Computed values

We ran DFT (PBEsol) on Co [Fm-3m] and found that its volume per atom is 10.5 Å^3/atom. Experimentally, it has a volume of 11.13 Å³/atom (diffraction).
When Sc2YN3 [I4/mmm] is calculated with PET-OMAD-S (machine-learned potential), the volume per atom is 12.3 Å^3/atom.
When Sc2LuYO6 [R3] is calculated with MACE-MPA-0 (machine-learned potential), the volume per atom is 13.1 Å^3/atom.
When SrCd [Pm-3m] is calculated with PBE+D3, the volume per atom is 33.2 Å^3/atom. As measured, it has a volume of 32.07 Å³/atom (diffraction).
We ran MACE-MPA-0 (machine-learned potential) on ordered Si1.5Ge0.5C [I-4m2] and found that its volume per atom is 13.3 Å^3/atom.
When sinoite (disilicon dinitride oxide) is calculated with SevenNet-0+D3(BJ) (machine-learned potential), the volume per atom is 11.9 Å^3/atom. When Si2N2O (Cmc21) is measured, the volume is 11.76 Å³/atom (diffraction).
When Mo2WO9 [Cmmm] is calculated with PET-MAD-S 1.6 (machine-learned potential), the volume per atom is 14.9 Å^3/atom.
We ran PET-OMat-S (machine-learned potential) on ordered TaW0.5Mo0.5Si4 [Cmm2] and found that its volume per atom is 14.2 Å^3/atom.
When NiPtCoFe [Pm] is calculated with DFT (PBEsol), the volume per atom is 11.9 Å^3/atom.
We ran PBE+D3(BJ) on MgCa3Cl8 [C2/m] and found that its volume per atom is 26.2 Å^3/atom.
We ran SevenNet-0 (machine-learned potential) on ordered Sn0.25Si0.75 [P-4m2] and found that its volume per atom is 23.3 Å^3/atom.
We ran DFT (PBEsol) on corundum-type gallium oxide and found that its volume per atom is 9.7 Å^3/atom. As measured, Ga2O3 (C2/m) has a volume of 10.44 Å³/atom (273 K, diffraction).
When In4GaAs2Bi3 [I-4m2] is calculated with SevenNet-0 (machine-learned potential), the volume per atom is 34.1 Å^3/atom.
When Al4NiCo3Mn4Si4 [P-43m] is calculated with DFT (PBE), the volume per atom is 11.3 Å^3/atom.
When ordered In0.75Al0.25Te0.875S0.125 [Amm2] is calculated with MACE-MPA-0 (machine-learned potential), the volume per atom is 32.1 Å^3/atom.
When GaB3Sb4 [P-43m] is calculated with MS2, the volume per atom is 20.2 Å^3/atom.
When ordered LiTa0.5Nb0.5O3 [R3] is calculated with vdW-DF2, the volume per atom is 12.0 Å^3/atom.
We ran r2SCAN meta-GGA on VTaMgO6 [Amm2] and found that its volume per atom is 15.6 Å^3/atom.
When BaGeO3 (barium germanate) [P63/mmc] is calculated with SevenNet-0 (machine-learned potential), the volume per atom is 14.8 Å^3/atom.
When Zr2GeSiO8 [Imm2] is calculated with MACE-MPA-0 (machine-learned potential), the volume per atom is 11.1 Å^3/atom.
When Hf3SSe5 [R3] is calculated with optB88-vdW, the volume per atom is 25.2 Å^3/atom.
When PdNi5 [C2/m] is calculated with MEAM (force field), the volume per atom is 11.7 Å^3/atom.
We ran DFT (PBEsol) on 4H-Ag [P63/mmc] and found that its volume per atom is 16.6 Å^3/atom. In experiments on Ag (P63/mmc), the volume is 18.04 Å³/atom (diffraction).
We ran MACE-MPA-0+D3(BJ) (machine-learned potential) on Zn2GeP2Cl2 [C2] and found that its volume per atom is 23.0 Å^3/atom.